DFT results

At the GW (G₀W₀@PBE) level, tetragonal perovskite barium titanate (ε_biax = +0.75% in the (001) plane) shows a calculated band gap of 3.27 eV. When unstrained BaTiO3 (tetragonal, P4mm) is measured, the band gap is 3.3 eV.
According to PET-OMAD-S (machine-learned potential), tetragonal scheelite bismuth vanadate has a volume of 12.6 Å³/atom. Measurements on BiVO4 (Pbcn) find a volume of 13.51 Å³/atom (diffraction).
At the AM05 level, Co5Mo3 [R32] shows a volume of 12.0 Å³/atom.
According to PBE, MgVGa2 [P-43m] has a volume of 17.8 Å³/atom.